At the vdW-DF-C09 level, L10 PtPd in P4/mmm (-1.5% equibiaxial strain in (001)) shows an average DOS within approximately ±0.2 eV of the Fermi level of 1.811 states/eV per atom, a ΔE vs. the undeformed cell of 5.931 meV atom⁻¹ and an average in-plane stress (tensile positive) of -3.714 GPa.

At the GGA-PBE level, beta-MoGe2 in I4/mmm (under +3.6% shear between [100] and [001]) shows an average DOS within approximately ±0.2 eV of the Fermi level of 0.255 states/eV per atom, an average v_F of 3.981 10⁵ m/s, a ΔE vs. the undeformed cell of 8.693 meV atom⁻¹ and a shear stress σ_s of 5.042 GPa.

At the GGA-PBEsol level, rocksalt HgTe in Fm-3m shows an average DOS within approximately ±0.2 eV of the Fermi level of 0.550 states/eV per atom, an average v_F of 8.967 10⁵ m/s, an arithmetic mean of the Voigt and Reuss shear moduli of 21.40 GPa, a modulus of elasticity (Hill average) of 57.48 GPa, a c11 of 104.7 GPa and a c12 of 39.00 GPa. As measured, HgTe (F-43m) has a shear modulus of 14.7 GPa and a Young's modulus of 39.4 GPa (290 K, Hill average from single-crystal stiffnesses).

According to GGA-PBE, tetragonal In2O2Te in I4/mmm has an average DOS within approximately ±0.2 eV of the Fermi level of 0.199 states/eV per atom.

According to r2SCAN meta-GGA, FeB-type TiSi in Pnma (+3.6% shear strain between [100] and [010]) has an average DOS within approximately ±0.2 eV of the Fermi level of 0.281 states/eV per atom.

According to GGA-PBEsol, tetragonal Co4HfZrSi4 in P4/mmm has an average DOS within approximately ±0.2 eV of the Fermi level of 0.514 states/eV per atom.

According to GGA-PBEsol, tetragonal CrFe2Ni in P4mm has an average DOS within approximately ±0.2 eV of the Fermi level of 0.889 states/eV per atom, an average v_F of 3.137 10⁵ m/s, a spin polarization P close to the Fermi level of -6.87 % and a largest local magnetic moment (spin contribution) of 2.345 Bohr magnetons.

According to MS2, tetragonal LaCo2B2 in I4/mmm has an average DOS within approximately ±0.2 eV of the Fermi level of 0.414 states/eV per atom.

According to DFT-LDA, Au2AgPd in P-6m2 (on the lattice of Au2AgIn) has an average DOS within approximately ±0.2 eV of the Fermi level of 0.428 states/eV per atom and an average v_F of 7.508 10⁵ m/s.

At the DFT-LDA level, tetragonal Zr2PtZn in P4mm shows an average DOS within approximately ±0.2 eV of the Fermi level of 0.628 states/eV per atom and an average v_F of 4.072 10⁵ m/s.

At the GGA-PBEsol level, rhombohedral CoPt2NiSi2 in R3m shows an average DOS within approximately ±0.2 eV of the Fermi level of 0.668 states/eV per atom.

At the GGA-PBEsol level, rhombohedral TaW4N5 in R-3m (at 8 GPa) shows an average DOS within approximately ±0.2 eV of the Fermi level of 0.636 states/eV per atom.

At the GGA-PBE level, CrN in P-6m2 (+1.2% biaxial strain in the (11-20) plane) shows an average DOS within approximately ±0.2 eV of the Fermi level of 0.716 states/eV per atom, an average v_F of 3.262 10⁵ m/s, a ΔE vs. the undeformed cell of 5.683 meV atom⁻¹ and an average in-plane stress (tensile positive) of 10.07 GPa.

According to GGA-PBEsol, trigonal Ni2In3 in P-3m1 (+1.5% equibiaxial strain in (11-20)) has an average DOS within approximately ±0.2 eV of the Fermi level of 0.330 states/eV per atom and an average in-plane stress (tensile positive) of 2.717 GPa.

According to GGA-PBEsol, orthorhombic Pb4C3Ge in Amm2 (under uniaxial strain of -1% in the [001] direction) has an average DOS within approximately ±0.2 eV of the Fermi level of 0.196 states/eV per atom, a ΔE vs. the undeformed cell of 0.479 meV atom⁻¹ and a σ_uniaxial (tensile > 0) of -0.673 GPa.

At the DFT-LDA level, 1T-MoS2 in P-3m1 shows an average DOS within approximately ±0.2 eV of the Fermi level of 0.420 states/eV per atom.